Compound; Symmetry; Case; Functional; Remark; Result; observed
Ti2CuSn; P4/mmm; Au substituting for Cu, 1 in 8; HSE06 hybrid DFT; -; substitution energy E_sub -0.6 eV; -
tetragonal SrPt3Ga4; P4/mmm; -; DFT (PBEsol); -; "DOS near EF (about ±0.4 eV) 0.431 states/eV per atom; shear modulus (VRH average) 24.47 GPa; modulus of elasticity (Hill average) 68.44 GPa; elastic constant C11 149.2 GPa; elastic constant C12 77.35 GPa; elastic constant C13 104.5 GPa"; -
hexagonal Sr5Ga5Bi; P-6m2; -; HSE06 hybrid DFT; -; DOS near EF (about ±0.4 eV) 0.205 states/eV per atom; -
(100) tetragonal CaAu2In2 surface; I4/mmm; 8.6 Å film; HSE06 hybrid DFT; -; workfunction 3.9 eV; -
(10-10) hexagonal LaPtPdIn surface; P63mc; 12.0 Å film; DFT (PBEsol); -; DOS near EF (about ±0.2 eV) 0.579 states/eV per atom; -
(0001) hexagonal Ca3InN3 surface; P63/m; 10.0 Å film; r2SCAN meta-GGA; -; E_vac − E_CBM 2.9 eV; -
monoclinic Sc3SiSe2; C2/c; neutral interstitial H (H_i), 36-atom cell, from the pure elements; r²SCAN+D3(BJ)-ATM; doubtful: it includes the strain energy of another functional's geometry; E_f 0.4 eV; -
RuCo4Ni2; I4mm; (100) surface, 6.3 Å film; DFT (PBEsol); doubtful: the cells may differ in a second way, such as a distortion that only some of them made, so their differences needn't come from the stated change; magnetic moment 1.2 μB per atom; -
(100) monoclinic ordered Ge0.4Si0.6 surface; C2/c; 8.7 Å film, hydrogen-capped; HSE06 hybrid DFT; -; IP 5.4 eV; -
(11-20) rhombohedral BaNi3 surface; R-3m; 8.1 Å film; HISS; doubtful: it includes the strain energy of another functional's geometry; surface energy per unit area 1.1 J/m²; -
trigonal LiBa3Nb2O9; P-3m1; neutral O-site vacancy (V_O) (next to 2 Nb), 45-atom cell, from the pure elements; HSE06 hybrid DFT; doubtful: it includes the strain energy of another functional's geometry; E_f -2.1 eV; -
orthorhombic MgVO3; Cmcm; Sb substituting for Mg (Sb_Mg), 1 in 6; HISS; -; "calculated widest band gap in the vicinity of the Fermi level 3.869 eV; calculated HOMO-LUMO gap 3.869 eV; net spin magnetization integrated over the cell 7 μ_B; maximum local spin moment 1.574 μ_B"; -
CrB-type ScSi; Cmcm; Au substituting for Sc, 1 in 14; r2SCAN meta-GGA; -; substitution energy E_sub 2.5 eV; -
rhombohedral Y2AlIr3; R-3m; -; MACE-MPA-0 (machine-learned potential); -; atomic volume 18 Å3/atom; -
(10-10) trigonal Au3CuIn2Sn6 surface; P-3m1; 7.6 Å film; r2SCAN meta-GGA; -; "average nearest-neighbor distance 2.762 Å; film thickness t from the outermost nuclear positions 7.201 Å; minimum nearest-neighbour distance 2.638 Å"; -
TiCr5Si2; P-4m2; -; DFT (PBEsol); -; "DOS near EF (about ±0.4 eV) 0.626 states/eV per atom; Ti3Si–Cr3Si mixing energy (Pm-3n endmembers as reference) -8.665 meV atom⁻¹"; -
tetragonal Fr3LuF6; I4/m; neutral interstitial Lu (Lu_i), 30-atom cell; r2SCAN meta-GGA; doubtful: the moment doesn't fit the electron count, so bands are partly filled on this k-mesh; "net spin magnetization integrated over the cell 0.555 μ_B; maximum local spin moment 0.030 μ_B"; -
tetragonal TaMoRu5Co; I4mm; -; r2SCAN meta-GGA; -; atomic volume 14 Å3/atom; -
orthorhombic BaInAs; Pnma; -; PET-OMat-S (machine-learned potential); -; atomic volume 33 Å3/atom; -
tetragonal Y3Ge2; P4/mbm; -; DFT (PBEsol); -; bulk modulus K 77 GPa; -
Zr5In3; P63/mcm; neutral O interstitial, 32-atom cell, In-rich; DFT-LDA; doubtful: it includes the strain energy of another functional's geometry; E_f -6.6 eV; -
cubic VRh3; Pm-3m; -; r2SCAN meta-GGA; -; atomic volume 13 Å3/atom; volume 13.55 Å³/atom (diffraction)
monoclinic MoVS2Se2; Pm; -; r²SCAN+D3(BJ); -; "DOS near EF (about ±0.4 eV) 0.124 states/eV per atom; electron spin polarization in an energy window around EF -44.45 %; maximum local spin moment 1.022 μ_B"; -
VB2F8; C2/m; neutral B interstitial, 33-atom cell; HSE06+D3(BJ); -; "calculated widest band gap in the vicinity of the Fermi level 3.013 eV; calculated HOMO-LUMO gap 3.013 eV; net spin magnetization integrated over the cell 10 μ_B; maximum local spin moment 2.532 μ_B"; -
(10-10) C14 Laves phase LuRe2 surface; -; 9.2 Å film; HSEsol; -; DOS near EF (about ±0.2 eV) 0.424 states/eV per atom; -
monoclinic Al7N4P3; Cm; O substituting for P (O_P) (site 3 of 3), 1 in 6; r2SCAN meta-GGA; -; "calculated widest band gap in the vicinity of the Fermi level 0.339 eV; calculated HOMO-LUMO gap 0.000 eV"; -
rhombohedral BiSbSeTe2; R-3m; -; MACE-MPA-0+D3(BJ) (machine-learned potential); without LO-TO splitting; highest phonon wavenumber at q = 0 (without LO–TO splitting) 191 cm⁻¹; -
triclinic Cu2As2ClF9; P1; middle pair; LDA+U; not the ground state; "net spin magnetization integrated over the cell 4 μ_B; maximum local spin moment 0.768 μ_B"; -
cubic PdNi7; Fm-3m; Cd substituting for Pd (Cd_Pd), 1 in 4; PBEsol+DMFT; -; "max. long-lived d moment (PM state) 0.375 μ_B; largest instantaneous d-electron local moment 1.043 μ_B"; -
Cs2IrFCl5; I4mm; neutral F interstitial, 36-atom cell; r2SCAN meta-GGA; -; "net spin magnetization integrated over the cell 2.993 μ_B; maximum local spin moment 0.562 μ_B"; -
monoclinic MnCo2CuN; P2/m; Ni substituting for Cu (Ni_Cu), 1 in 6; r²SCAN+rVV10; -; "DOS near EF (about ±0.4 eV) 0.558 states/eV per atom; electron spin polarization in an energy window around EF -54.66 %; net spin magnetization integrated over the cell 40.4 μ_B; maximum local spin moment 3.242 μ_B"; -
LaOAt; -; Se substituting for O (Se_O) in a sheet, 1 in 8; HSE12; -; "calculated widest band gap in the vicinity of the Fermi level 4.329 eV; calculated HOMO-LUMO gap 4.329 eV"; -